First-principles data

| Formula | Space group | System | Theory | Remark | Result | observed |
|---|---|---|---|---|---|---|
| Sr2Sn2Bi | Cmmm | - | GGA-PBEsol | without LO-TO splitting | highest-frequency Γ mode without LO–TO splitting 174 cm-1 | - |
| HgZn3Se4 | P-4m2 | - | BLYP | - | ΔH_f -0.68 eV atom⁻¹ | - |
| MnGe2 | P4/mmm | spins alternating (110) planes | TM | doubtful: it includes the strain energy of another functional's geometry | E − E_FM (FM-initialized reference) 100.0 meV per Mn atom | - |
| FeCoSi | P3m1 | +1% biaxial strain in the (11-20) plane | PET-OMat-S (machine-learned potential) | - | volume 11.1 A^3/atom | - |
| FeMnCsCl6 | P-31c | - | GGA-PBEsol | not the ground state | volume 29.5 A^3/atom | - |
| BaSbAs | P21/m | - | LAK | doubtful: it includes the strain energy of another functional's geometry | ΔH_f -0.84 eV atom⁻¹ | - |
| ZnMn | P4/mmm | - | GGA-PBEsol | - | volume 12.8 A^3/atom | ZnMn (Pm-3m): volume = 14.47 Å³/atom (diffraction) |
| CuBiSb | I4mm | on the lattice of CuInSb | HSE06+D3(BJ) | - | DOS near E_F (about ±0.2 eV) 0.474 states/eV per atom | - |
| Co3NbV2 | P4/mmm | - | HSE | doubtful: it relaxed to a cell whose proportions differ from the given one's by over 8% | S-wave velocity of the polycrystalline material 3.594 km s⁻¹; Debye temperature from elastic constants 503.6 K | - |
| Ti2RuNiSb2 | I-42d | - | GGA-PBEsol | - | harmonic mean of the directional hole effective masses 0.773 m_e | - |
| RbCaRhF6 | F-43m | - | RS-DDH | - | computed band gap 6.86 eV | - |
| Cs2NaLi2Br5 | P1 | Cm order | HSE | - | computed band gap 5.44 eV | - |
| Ru6Nb2Ta3Cu | P4mm | - | SevenNet-l3i5 (machine-learned potential) | - | lowest ω_opt(Γ) (< 0 if imaginary) -77.84 cm-1 | - |
| NiPdCoFe | P2/m | - | AM05 | - | computed band gap 0.00 eV | - |
| SiNH6F | R3m | - | DD-RSH-CAM | - | computed band gap 9.33 eV | - |
| Cd3SSeTe | Imm2 | - | GGA-PBEsol | - | ΔH_f -0.41 eV atom⁻¹ | - |
| Nb2Mo5 | R-3m | - | r²SCAN | - | volume 16.3 A^3/atom | - |
| In2Rh | Pnma | - | PET-OMat-S (machine-learned potential) | doubtful: it relaxed to a cell whose proportions differ from the given one's by over 8% | Hill-averaged shear modulus G_H 32.33 GPa; E_VRH 85.84 GPa; relative energy vs. the Fm-3m polymorph -6.70 meV/atom; ν_VRH 0.328; aggregate compressional wave velocity V_P 3.708 km s⁻¹; S-wave velocity of the polycrystalline material 1.877 km s⁻¹ | - |
| TaLaMg2O6 | R-3 | +2% uniaxial strain along [11-20] | r²SCAN | doubtful | harmonic mean of the directional hole effective masses 2.640 m_e | - |
| SnRb2H5F | I4mm | - | GGA-PBEsol | - | photon energy at which the absorption coefficient reaches 10 μm⁻¹ 4.352 eV; power reflection coefficient at 589 nm 9.638 %; real part of the complex refractive index at 589 nm 1.900; extinction coefficient κ (λ = 589 nm) 0.000; real part of the complex refractive index at 193 nm 1.903; extinction coefficient κ (λ = 193 nm) 1.317 | - |
| ReRb2F6 | P-3m1 | - | HSE | - | highest spin moment of any atom 1.526 Bohr magnetons | - |
| BeZn3SSe3 | Cm | - | GGA-PBEsol | - | m_e* 0.15 m_e | - |
| IrRu3Ge4 | R3 | - | GGA-PBEsol | - | volume 14.3 A^3/atom | - |
| TaNiF6 | C2/m | on the lattice of PdTaF6 | DFT-LDA | - | highest spin moment of any atom 1.012 Bohr magnetons | - |
| KScS2O8 | C2/m | on the lattice of ScAgS2O8 | r²SCAN | - | mean nearest-neighbour distance 1.604 Å; avg. NN distance at the K site (2 neighbors) 2.574 Å | - |
| Cu2Pt | P-3m1 | - | r²SCAN | - | density 13.67 g/cc; mean nearest-neighbour distance 2.553 Å; lattice parameter a 2.676 Å; unit cell dimension c 6.311 Å; avg. NN distance at the Pt site (12 neighbors) 2.672 Å | - |
| Ca4MgTe4S | Immm | - | DFT-LDA | doubtful: it includes the strain energy of another functional's geometry | ΔH_f -1.67 eV atom⁻¹ | - |
| Al7N2P2As3 | Cm | - | HSE | - | computed lowest direct band-gap energy E_dir 1.589 eV; harmonic mean of the directional hole effective masses 0.398 m_e | - |
| Al6ZnMgEu2 | C222 | -1.5% biaxial strain in the (100) plane | GGA-PBEsol | - | distance from zinc to the furthest atom in its first coordination sphere 2.560 Å; (100) out-of-plane strain 0.901 % | - |
| FeCr3Nb2 | R-3m | - | GGA-PBEsol | - | magnetic moment 0.24 Bohr magnetons per atom | - |
| Fe4CoPd3B4 | Amm2 | on the lattice of Fe4CoNi3B4 | GGA-PBEsol | - | magnetic moment 0.60 Bohr magnetons per atom | - |
| Ru3CrLa2P4 | P-4m2 | - | LDA+SOC | - | magnetic moment 0.24 Bohr magnetons per atom | - |